Task: estimate the PBE result for O12 Sb5 Sc1 (R3̄m).
Answer: effective mass of electrons 1.23 mₑ

Q: What does PBEsol give for Ca3 Fe1 N3 (P6₃/m) (biaxially strained by -0.5% in the (0001) plane)?
A: The theoretical band-gap energy is 0.00 eV.

Q: What does GFN1-xTB (tight binding) give for Ge4 Si3 Sn1 (R3m) (biaxially strained by -1.2% in the (101̄0) plane)?
A: The volume per atom is 23.9 Å3/atom.

Task: estimate the PBE result for Li2 O2 Pb1 (C2/c).
Answer: average of the 2 shortest interatomic distances from the Li site 1.854 angstrom

Task: estimate the PBE result for Sc1 Si4 Sn3 (Pm3̄m) ((001) biaxial strain, ε∥ = +1.5%, ε⊥ = 0).
Answer: average distance from each atom to its closest neighbor 2.815 angstrom, smallest first-neighbour distance of scandium 2.815 angstrom and distance from scandium to the furthest atom in its first coordination sphere 2.857 angstrom

Task: estimate the PBEsol+D3(BJ) result for I1 Na1 Si1 Sr2 (P4mm) (uniaxial strain ε = +2% along [001]) (remark: without LO-TO splitting).
Answer: ω_max(Γ) 292 1/cm

Q: What does PBEsol give for Ta2O5 (Pmm2) (+3% biaxial strain in the (001) plane)?
A: The distance from tantalum to the furthest atom in its first coordination sphere is 2.558 angstrom and the out-of-plane strain ε⊥ for the (001) orientation is -1.636 %.

Task: estimate the revPBE result for CdCu2O3 (P3m1) (remark: doubtful: the smearing may have much effect on the result).
Answer: total magnetic moment per atom 0.00 μB/atom

In the lab, NiSO4 (Cmcm) shows an ordered moment of 2.1 μB (CrVO4 type, for Ni, neutron diffraction).
Q: What does PBEsol give for nickel sulfate (Cmcm)?
A: The largest local magnetic moment (spin contribution) is 1.621 μB.

Q: What does PBEsol give for HfZr3N4 (P-6m2) (-2.25% biaxial strain in the (0001) plane, other dimensions held)?
A: The average distance from each atom to its closest neighbor is 2.232 angstrom, the smallest first-neighbour distance of hafnium is 2.220 angstrom and the distance from hafnium to the furthest atom in its first coordination sphere is 2.220 angstrom.

Task: estimate the rev-vdW-DF2 result for Mo4SeTe7 (Pm) (+3% biaxial strain in the (001) plane) (remark: doubtful).
Answer: hole effective mass mh* harmonically averaged over directions 1.415 mₑ and strain energy Es 20.09 meV atom⁻¹

In the lab, unstrained MnMoO4 (C2/m) shows a volume of 14.23 Å³/atom (diffraction).
Q: What does LDA give for manganese molybdate (Cmmm) (biaxially strained by +1% in the (010) plane)?
A: The volume per atom is 9.9 Å3/atom.

Task: estimate the r2SCAN result for Pd2TeSeS2 (Pc) (+2.4% uniaxial strain along [001]).
Answer: lattice constant a 5.696 angstrom, lattice constant b 5.842 angstrom, density ρ 5.673 g/cm³, average distance from each atom to its closest neighbor 2.336 angstrom, smallest first-neighbour distance of sulfur 2.263 angstrom and distance from sulfur to the furthest atom in its first coordination sphere 2.428 angstrom

Task: estimate the GFN1-xTB (tight binding) result for O1 Ti3 (P312) (biaxially strained by +2% in the (0001) plane).
Answer: average DOS within approximately ±0.4 eV of the Fermi level 2.721 states/eV per atom

Task: estimate the PBEsol result for C1 Hf1 N2 Ti2 (P3m1) (biaxially strained by -1.5% in the (112̄0) plane).
Answer: out-of-plane strain ε⊥ for the (112̄0) orientation 0.894 %

Task: estimate the PBE+D3(BJ) result for Hg2 I1 P1 (R3m) (uniaxial strain ε = -1.2% along [112̄0]).
Answer: mean lateral strain ε_lat 0.448 %